Calculated properties

compound; symmetry; case; method; remark; result; experiment
orthorhombic Ga₂Sc; Cmmm, orthorhombic; -; r2SCAN+rVV10; -; "calculated density 5.84 g cm⁻³; E_hull (compound itself excluded from the hull) 51 meV atom⁻¹; crystal binding energy relative to isolated atoms 4.02 eV atom⁻¹; density of states at the Fermi energy 0.39 per eV per atom"; -
SrCu4As2; R-3m; (10-17) surface; the study of adsorption in HSE06 (starting from r2SCAN's structures); -; "HSE06 adsorption energy of H -0.615 eV; energy of adsorption of CO from the Heyd–Scuseria–Ernzerhof (HSE06) functional -0.69 eV; ΔE_ads(H) − ΔE_ads(CO) (HSE06) 0.08 eV"; -
orthorhombic ZnCuKTe₂; Pnma, orthorhombic; -; r²SCAN; -; mean atomic volume 26.5 Å3/atom; -
Cd2V2O7; Fd-3m; -; r²SCAN; -; net magnetic moment μ 0.00 μ_B/atom; -
CrB-type LaGa; Cmcm; -; r²SCAN; another defect is cheaper; lowest energy change on exchanging the positions of two dissimilar atoms 3.41 eV; -
monoclinic NiSiO₃; C2/c, monoclinic; neutral vacant nickel site (Va_Ni); r2SCAN+U; -; change in total cell magnetization due to one vacancy 0.63 μB; -
tetragonal NiLaAs₂; I4̄m2, tetragonal; -; r²SCAN; -; E_f -1.03 eV atom⁻¹; -
rhombohedral TlGe₃SbTe₅; R3m, rhombohedral; -; r2SCAN+rVV10; -; E_f -0.11 eV atom⁻¹; -
alpha-MoCs₂O₄; Pnma, orthorhombic; -; r²SCAN; -; "calculated density 4.35 g cm⁻³; E_hull (compound itself excluded from the hull) -165 meV atom⁻¹; crystal binding energy relative to isolated atoms 4.91 eV atom⁻¹"; density = 4.36 g/cm³ (orthorhombic, ceramic, 298 K, theoretical density from X-ray lattice parameters, powder XRD)
RuAuBe2; Fm-3m; -; r²SCAN; -; E_f -0.27 eV atom⁻¹; -
orthorhombic Al₅Cu₃Y₂; Ibam, orthorhombic; -; r²SCAN; -; "shear modulus μ 54 GPa; elastic modulus (E) 136 GPa"; -
tetragonal CdSiP₂; I4̄2d, tetragonal; -; r²SCAN; -; calculated min. direct gap 1.61 eV; smallest direct gap = 2.71 eV (chalcopyrite, 90 K, thermoreflectance)
GeSi53; F-43m; -; HSE06; -; net magnetic moment μ 0.00 μ_B/atom; -
tetragonal Eu₄Sb₂O; I4/mmm, tetragonal; -; r²SCAN; -; "shear modulus μ 31 GPa; elastic modulus (E) 77 GPa"; -
Mg2CdSeS2; Cmc21; Cu on Mg's site; the study of a defect in DD-RSH-CAM (with r2SCAN+rVV10's lattice and size correction); -; "donor level below the CBM (DD-RSH-CAM) 3.74 eV; defect acceptor level above the VBM (DD-RSH-CAM) 2.99 eV; depth of the deepest CTL from the closest band edge (DD-RSH-CAM functional) 1.29 eV"; -
orthorhombic MoBaSiO₆; Fddd, orthorhombic; (111) slab; r²SCAN; -; E_surf 0.56 J m⁻²; -
chalcopyrite ZnSnP2; I-42d; (100) surface; the study of adsorption in HSE06+D4 (starting from r2SCAN's structures); -; CO adsorption energy (HSE06+D4) -0.47 eV; -
rhombohedral LuO₂H; R3̄m, rhombohedral; -; HSE06; -; calculated bandgap 5.58 eV; -
cubic PdBiS; P2₁3, cubic; (100) slab, sites: 2; RPA, on RPBE's structures; -; oxygen adsorption energy in the random phase approximation 1.91 eV; -
tetragonal RuTi₅; P4/mmm, tetragonal; (001) slab; r²SCAN; -; r2SCAN E_ads(CH₄, molecular) -0.10 eV; -
monoclinic TaLi₅O₅; C2/m, monoclinic; -; G0W0@r2SCAN, before the exciton; -; calculated QP gap E_g (G₀W₀, no e–h interaction) 6.38 eV; -
tetragonal Hg₂GeTe₄; I4̄, tetragonal; -; G0W0 with spin-orbit coupling; -; calculated bandgap 0.60 eV; band gap = 0.4 eV (polycrystal, Goldsmid-Sharp estimate from the measured Seebeck maximum)
monoclinic Zn₃Te₂Se; Cc, monoclinic; -; HSE06; -; "calculated min. direct gap 2.22 eV; calculated electronic band gap E_g with SOC included 1.98 eV"; -
monoclinic ZrCa₂Si₄O₁₂; P2₁/m, monoclinic; -; r²SCAN; -; "calculated density 3.09 g cm⁻³; E_hull (compound itself excluded from the hull) 12 meV atom⁻¹; crystal binding energy relative to isolated atoms 6.57 eV atom⁻¹"; -